When hcp holmium (P63/mmc, no. 194) is calculated with PBE+D3, the elastic constant C33 is 91.1 GPa, the elastic constant C44 is 28.0 GPa and the elastic constant C66 is 28.1 GPa. As measured, Ho (P63/mmc) has a C33 of 81.1 GPa (hcp, 300 K) and a C44 of 25.9 GPa (hexagonal, single crystal, 298 K).
When gamma-dinickel orthosilicate is calculated with rVV10, the elastic constant C33 is 325 GPa, the elastic constant C44 is 84.2 GPa and the elastic constant C66 is 84.2 GPa. Experiment gives it a C44 of 106 GPa (spinel, single crystal, 298 K).
We ran PBEsol on Zr3Al (Pm-3m) and found that its elastic constant C33 is 157 GPa, its elastic constant C44 is 79.4 GPa and its elastic constant C66 is 79.4 GPa.
We ran PBE0 on V2GeC (P63/mmc) and found that its elastic constant C33 is 367 GPa, its elastic constant C44 is 193 GPa and its elastic constant C66 is 88.3 GPa.
When hexagonal close-packed osmium is calculated with revTPSS, the elastic constant C33 is 912 GPa, the elastic constant C44 is 282 GPa and the elastic constant C66 is 283 GPa. Experimentally, Os (P63/mmc) has a C33 of 819.9 GPa (single crystal, 300 K), a C44 of 259.2 GPa (single crystal, 300 K) and a C66 of 268 GPa (single crystal).
We ran r2SCAN+D3 on Ti3SiC2 (P63/mmc) and found that its elastic constant C33 is 388 GPa, its elastic constant C44 is 168 GPa and its elastic constant C66 is 151 GPa.
We ran r2SCAN+rVV10 on CTGS (calcium tantalum gallium silicate) and found that its elastic constant C33 is 236 GPa, its elastic constant C44 is 37.6 GPa and its elastic constant C66 is 41.5 GPa. Experimentally, it has a C33 of 218.3 GPa (4.2 K, ultrasonic pulse-echo), a C44 of 41.7 GPa (296 K, at constant electric field) and a C66 of 44.2 GPa (langasite type, single crystal, 298 K, resonance-antiresonance).
We ran BLYP on perovskite barium metastannate and found that its elastic constant C33 is 223 GPa, its elastic constant C44 is 86.0 GPa and its elastic constant C66 is 86.0 GPa.
We ran vdW-DF2 on rutile-type manganous fluoride and found that its elastic constant C33 is 148 GPa, its elastic constant C44 is 25.5 GPa and its elastic constant C66 is 61.4 GPa. In experiments on it, the C33 is 165.3 GPa (295 K, average of earlier room-temperature measurements), the C44 is 31.85 GPa (rutile, single crystal, 300 K, ultrasonic velocity) and the C66 is 69.7 GPa (295 K, average of earlier room-temperature measurements).
We ran HSE06+D3 on YLF (lithium yttrium fluoride) and found that its elastic constant C33 is 175 GPa, its elastic constant C44 is 42.0 GPa and its elastic constant C66 is 25.4 GPa. As measured, it has a C33 of 156 GPa (single crystal), a C44 of 40.9 GPa (single crystal) and a C66 of 17.7 GPa (single crystal).
When orthorhombic zinc monoantimonide is calculated with LDA, the elastic constant C33 is 107 GPa, the elastic constant C44 is 21.8 GPa and the elastic constant C66 is 37.3 GPa.
We ran HSEsol on orthorhombic perovskite scandium orthoaluminate and found that its elastic constant C33 is 429 GPa, its elastic constant C44 is 129 GPa and its elastic constant C66 is 175 GPa.
We ran rev-vdW-DF2 on fcc Ir (Fm-3m) and found that its elastic constant C33 is 606 GPa, its elastic constant C44 is 265 GPa and its elastic constant C66 is 265 GPa. Experimentally, Ir (Fm-3m) has a C44 of 256 GPa (single crystal, 300 K).
When eitelite Na2Mg(CO3)2 is calculated with HSE06, the elastic constant C33 is 98.2 GPa, the elastic constant C44 is 21.7 GPa and the elastic constant C66 is 65.3 GPa.
We ran RPBE on AgAuTe4 (P2/c) and found that its elastic constant C33 is 50.7 GPa, its elastic constant C44 is 10.1 GPa and its elastic constant C66 is 12.4 GPa.
When CsCl-type TmCd (Pm-3m) is calculated with vdW-DF-cx, the elastic constant C33 is 88.6 GPa, the elastic constant C44 is 50.4 GPa and the elastic constant C66 is 50.4 GPa.